Computed values

We ran HSE06 hybrid DFT on S_{O} (next to 2 Bi) in Bi6MoO12 (R-3) (x_S = 8.33%) and found that its theoretical widest DOS gap near the Fermi level EF is 2.717 eV and its theoretical energy gap between occupied and unoccupied states is 2.717 eV. When Cd3HgS4 (P-4m2) is calculated with HSE06 hybrid DFT, the theoretical widest DOS gap near the Fermi level EF is 1.600 eV and the theoretical energy gap between occupied and unoccupied states is 1.600 eV. When In_{Hf} in Sr2HfPtO6 (C2/m) (1 in every 4 substituted) is calculated with HSE06 hybrid DFT, the theoretical widest DOS gap near the Fermi level EF is 2.875 eV and the theoretical energy gap between occupied and unoccupied states is 0.000 eV. When chalcopyrite CuGaTe2 (I-42d) is calculated with RS-DDH, the theoretical widest DOS gap near the Fermi level EF is 1.078 eV and the theoretical energy gap between occupied and unoccupied states is 1.078 eV. When CuGaTe2 (I-42d) is measured, the band gap is 1.23 eV (chalcopyrite). We ran DD-PBE0 on TiTa3O6 (R-3) and found that its theoretical widest DOS gap near the Fermi level EF is 1.094 eV and its theoretical energy gap between occupied and unoccupied states is 1.094 eV. We ran revM06 on CdS (R3m) and found that its theoretical widest DOS gap near the Fermi level EF is 3.457 eV and its theoretical energy gap between occupied and unoccupied states is 3.457 eV. Experimentally, CdS (phase not stated) has a band gap of 2.4 eV (bulk macrocrystals). We ran r²SCAN-L on Al_{Cd} (site 2 of 3) in Cd3Zn2S3Te2 (Cm) (1 in every 9 substituted) and found that its theoretical widest DOS gap near the Fermi level EF is 0.950 eV and its theoretical energy gap between occupied and unoccupied states is 0.000 eV. We ran HSE06 hybrid DFT on Te_{Sn} in chalcopyrite CdSnP2 (I-42d) (1 in every 8 substituted) and found that its theoretical widest DOS gap near the Fermi level EF is 0.449 eV and its theoretical energy gap between occupied and unoccupied states is 0.449 eV. When undoped CdSnP2 (I-42d) is measured, the band gap is 1.17 eV. When Al_{Sn} in ordered Sn0.5Ge0.5O (P4/nmm) (1 in every 8 substituted) is calculated with HSE06 hybrid DFT, the theoretical widest DOS gap near the Fermi level EF is 0.561 eV, the theoretical energy gap between occupied and unoccupied states is 0.400 eV, the total spin magnetic moment of the cell is 1 μ_B and the largest local magnetic moment (spin contribution) is 0.083 μ_B. When Sc2InN3 (Pmmm) is calculated with HSE06 hybrid DFT, the theoretical widest DOS gap near the Fermi level EF is 1.756 eV and the theoretical energy gap between occupied and unoccupied states is 1.756 eV. When ordered Ga0.625Al0.375Sb (Cm) is calculated with DFT (PBEsol), the theoretical widest DOS gap near the Fermi level EF is 0.300 eV and the theoretical energy gap between occupied and unoccupied states is 0.300 eV. When Al substituting for In in MgZrIrIn (F-43m) (1 in 8) is calculated with DFT (PBEsol), the theoretical widest DOS gap near the Fermi level EF is 0.696 eV and the theoretical energy gap between occupied and unoccupied states is 0.696 eV. We ran HSE06+D3(BJ) on CdI2-type SiS2 (P-3m1) and found that its theoretical widest DOS gap near the Fermi level EF is 2.229 eV and its theoretical energy gap between occupied and unoccupied states is 2.229 eV. When a neutral Te interstitial in Re2SeTe3 (P-1) (36-atom cell) is calculated with r²SCAN+rVV10, the theoretical widest DOS gap near the Fermi level EF is 0.325 eV and the theoretical energy gap between occupied and unoccupied states is 0.325 eV. We ran rVV10 on a neutral O vacancy in Sr3AlO4H (I4/mcm) (36-atom cell) and found that its theoretical widest DOS gap near the Fermi level EF is 2.276 eV and its theoretical energy gap between occupied and unoccupied states is 2.276 eV. We ran HSE06 hybrid DFT on a neutral Sc vacancy (site 2 of 4) in Sc5Al3N8 (P2/m) (32-atom cell) (remark: doubtful: the run may have ended in a false, metastable or unconverged electronic or spin state) and found that its theoretical widest DOS gap near the Fermi level EF is 1.813 eV, its total spin magnetic moment of the cell is 0.000 μ_B and its largest local magnetic moment (spin contribution) is 0.005 μ_B.